[r²SCAN+U] NbV3O8 [Cm]: vibrational contribution to the free energy at 50 K = 73 meV/atom, vibrational contribution to the free energy at 100 K = 72 meV/atom, vibrational contribution to the free energy at 200 K = 65 meV/atom, vibrational contribution to the free energy at 298 K = 51 meV/atom, vibrational contribution to the free energy at 600 K = -27 meV/atom, vibrational contribution to the free energy at 1000 K = -185 meV/atom
[r²SCAN+rVV10] AgScP2S6 [#163]: α_V/3 at 300 K = 16.5 ×10⁻⁶ K⁻¹, Gruneisen constant at 300 K = 0.71, thermal pressure slope α_V·K_T at 300 K = 1.2 MPa/K, volumetric expansion from zero-point vibrations relative to the static lattice = 0.53 % of volume, mean atomic volume V_at (T = 300 K) = 21.60 Å³/atom, density at 300 K = 3.13 g/cc; vs experiment: volume 21.28 Å³/atom (diffraction)
[r²SCAN + SOC] chalcopyrite AgGaSe2 (remark: The undoped crystal's own electrons and holes change the coefficient by 10 μV/K or more up to 10¹⁸ per cm³ at 900 K, and the second set's often at heavier doping and lower temperature too. Those values hang on the gap, and on giving electrons and holes the same relaxation time. r2SCAN usually makes a gap too narrow. HSE06 gives these bands a gap of 1.37 eV): 600 K intrinsic carrier concentration = 5.7e+15 cm^-3, 900 K intrinsic carrier concentration = 1.8e+17 cm^-3
[r²SCAN + SOC] Sn2OF2 [#12], hole transport: S (300 K, doping 1e+18 cm⁻³) = 639 uV/K, S (300 K, doping 1e+19 cm⁻³) = 441 uV/K, S (300 K, doping 1e+20 cm⁻³) = 245 uV/K, S (300 K, doping 1e+21 cm⁻³) = 75 uV/K
[r²SCAN+U and HSE06] VOF [#4]: frequency of the strongest IR mode = 451 cm-1, highest infrared intensity among the vibrational modes = 877 km/mol, infrared intensity sum = 2488 km/mol, highest longitudinal-optic (LO) polar mode frequency = 783 cm-1
[r²SCAN + SOC] Mg2SnSiAs4 [I-4]: 900 K conductivity-to-relaxation-time ratio (undoped) = 0.00047 ×10¹⁸ per Ω m s
[r²SCAN] Mg2GaSbN4 [#31]: average second-order on-site IFC of Mg atoms = 184 N/m, average second-order on-site IFC of Ga atoms = 272 N/m, average second-order on-site IFC of Sb atoms = 491 N/m, average second-order on-site IFC of N atoms = 263 N/m
[r²SCAN+rVV10] RhOF [#59]: first moment of the normalized rhodium partial phonon density of states = 253 cm-1, first moment of the normalized oxygen partial phonon density of states = 531 cm-1, first moment of the normalized fluorine partial phonon density of states = 343 cm-1
[HSE06 + SOC] PbSnTe2 [#160], negative charge carriers (e⁻): S (600 K, doping 1e+18 cm⁻³) = -65 uV/K, S (600 K, doping 1e+19 cm⁻³) = -197 uV/K, S (600 K, doping 1e+20 cm⁻³) = -172 uV/K, S (600 K, doping 1e+21 cm⁻³) = -56 uV/K
[r²SCAN] fluorite-type NiSi2, Si 2p level, reference: silicon, in space group 227: Fermi-level-referenced binding energy (BE) = 99.98 eV, XPS chemical shift = 1.19 eV, ΔBE (initial-state contribution) = 1.64 eV, final-state relaxation component of ΔBE = -0.45 eV
[r²SCAN] K2Pt(CN)4 [Pccn]: first moment of the normalized potassium partial phonon density of states = 110 cm-1, first moment of the normalized platinum partial phonon density of states = 118 cm-1, first moment of the normalized carbon partial phonon density of states = 729 cm-1, first moment of the normalized nitrogen partial phonon density of states = 516 cm-1
[r²SCAN and r²SCAN+rVV10] In2ThBr6 [#15]: optical dielectric constant = 4.99, index of refraction = 2.23, birefringence = 0.053, normal-incidence reflectance below the band gap = 0.145, high-frequency polarizability α_∞ = 38.8 Å³ per formula unit, highest longitudinal-optic (LO) polar mode frequency = 192 cm-1
[PBEsol + SOC] MgPd2Sb [Fm-3m]: electron–phonon mass-enhancement parameter λ = 0.68, share of the total EPC constant due to the three lowest-frequency phonon branches = 66 %, superconducting transition temperature = 1.9 K, anisotropic superconducting transition temperature = 2.1 K, McMillan T_c = 2.1 K, Allen–Dynes T_c = 2.1 K; vs experiment: electron–phonon coupling constant 0.53 (polycrystal, by McMillan's formula, inverted McMillan formula)
[r²SCAN] cryolite-type Na3AlH6, 300 K: lattice component of thermal conductivity (κ_l) = 2.3 W/m·K, lattice contribution to thermal conductivity in the isotopically pure limit = 2.3 W/m·K, lattice thermal conductivity κ_L for 100 nm grains = 1.9 W/m·K, phonon thermal diffusivity D_ph = 1.2 mm²/s, ρc_v = 2.00 MJ/(m³ K), C_v-weighted anharmonic phonon linewidth as % of frequency = 5.8
[r²SCAN] Sr2Pb2YCu3O8 [#53] (remark: has imaginary modes; without LO-TO splitting): highest optical phonon frequency at Γ = 641 cm-1
[r²SCAN] SrGaSbO [#186], 300 K: median group velocity of heat-carrying phonons along the direction of highest thermal conductivity = 1.6 km s⁻¹, median phonon lifetime (heat-carrying modes, κ_max direction) = 16 ps
[r²SCAN] BaMg2 [#194]: intrinsic resistivity at 300 K = 56.0 μΩ·cm
[r²SCAN+U] NiIn2GeO6 [#146], 600 K: wavenumber below which vibrational modes carry 50% of the heat current = 64 cm-1, wavenumber below which vibrational modes carry 90% of the heat current = 151 cm-1
[r²SCAN] CaScF5 [#71] (remark: without LO-TO splitting): highest optical phonon frequency at Γ = 551 cm-1
[r²SCAN+rVV10] MnPS3 [C2/m], at 300 K: median MFP of heat-carrying phonons = 53 nm, median group velocity of heat-carrying phonons = 3.2 km s⁻¹, τ_median of heat-conducting phonons = 16 ps
[r²SCAN+U] CrWO3 [P21/c], at 300 K: intragranular κ_lat along the a axis (grain size 100 nm) = 5.7 W/m·K, b-axis lattice thermal conductivity of a single 100 nm grain = 6.3 W/m·K, lattice thermal conductivity along the c axis within a single 100 nm grain = 5.9 W/m·K
[r²SCAN+U and HSE06] RbWO(P2O7) [P21/c]: static k value = 6.8
[HSE06 + SOC] CaSnSeS [#25], hole transport: S (600 K, doping 1e+18 cm⁻³) = 130 uV/K, S (600 K, doping 1e+19 cm⁻³) = 166 uV/K, S (600 K, doping 1e+20 cm⁻³) = 72 uV/K
[r²SCAN] Zn2P2S7 [#5] (remark: signs depend on the cell's orientation): piezoelectric matrix element d34 (strain-charge form) = -6.1 pC/N, piezoelectric matrix element d36 (strain-charge form) = -1.2 pC/N
[r²SCAN+rVV10 and r²SCAN] SiP2Se6 [#146]: position of the strongest Raman peak = 210 cm-1, percent of the area under the Raman spectrum due to the strongest band = 54, Raman scattering efficiency S of the strongest mode = 11000 ×10⁻⁹ per cm per sr, Raman scattering efficiency dS/dΩ summed over all modes = 20000 ×10⁻⁹ per cm per sr, average electronic dielectric constant = 8.33
[r²SCAN] LaMgCuP2 [#156]: max. longitudinal piezo coefficient e = 1.06 C/m2, longitudinal d_max = 11.1 pC/N, max. shear d coefficient = 16.4 pC/N, abs(d_h) = 3.0 pC/N, maximum longitudinal piezoelectric voltage coefficient = 54.5 mV m/N, maximum thickness-mode electromechanical coupling coefficient k_t² = 4.3 %
[HSE] La2ZnRuO6 [R-3]: optical dielectric constant = 5.32, index of refraction = 2.31, birefringence = 0.054, normal-incidence reflectance below the band gap = 0.156, high-frequency polarizability α_∞ = 17.5 Å³ per formula unit
[r²SCAN] YSF [#166], 600 K: lattice component of thermal conductivity (κ_l) = 3.0 W/m·K, lattice contribution to thermal conductivity in the isotopically pure limit = 3.0 W/m·K, lattice thermal conductivity κ_L for 100 nm grains = 2.4 W/m·K, phonon thermal diffusivity D_ph = 1.4 mm²/s, ρc_v = 2.06 MJ/(m³ K), C_v-weighted anharmonic phonon linewidth as % of frequency = 7.1
[r²SCAN + SOC] Ba2InSbSe5 [#36], hole transport (remark: The undoped crystal's own electrons and holes change the coefficient by 10 μV/K or more up to 10¹⁸ per cm³ at 900 K, and the second set's often at heavier doping and lower temperature too. Those values hang on the gap, and on giving electrons and holes the same relaxation time. r2SCAN usually makes a gap too narrow. HSE06 gives these bands a gap of 1.45 eV): S (900 K, doping 1e+18 cm⁻³) = 640 uV/K, S (900 K, doping 1e+19 cm⁻³) = 460 uV/K, S (900 K, doping 1e+20 cm⁻³) = 264 uV/K, S (900 K, doping 1e+21 cm⁻³) = 78 uV/K
[PBEsol + SOC] LaPtSi2 [Cmcm]: phonon energy at 50% accumulation of the 77 K electrical resistivity = 14 meV
[r²SCAN] GdBiO3 [#148], 300 K: intragranular κ_lat along the a axis (grain size 100 nm) = 2.6 W/m·K, b-axis lattice thermal conductivity of a single 100 nm grain = 2.6 W/m·K, lattice thermal conductivity along the c axis within a single 100 nm grain = 2.1 W/m·K
[r²SCAN] LiAlGe [F-43m]: max. longitudinal piezo coefficient e = 0.60 C/m2, longitudinal d_max = 4.7 pC/N, max. shear d coefficient = 8.2 pC/N, abs(d_h) = 0.0 pC/N, maximum longitudinal piezoelectric voltage coefficient = 30.8 mV m/N, maximum thickness-mode electromechanical coupling coefficient k_t² = 1.6 %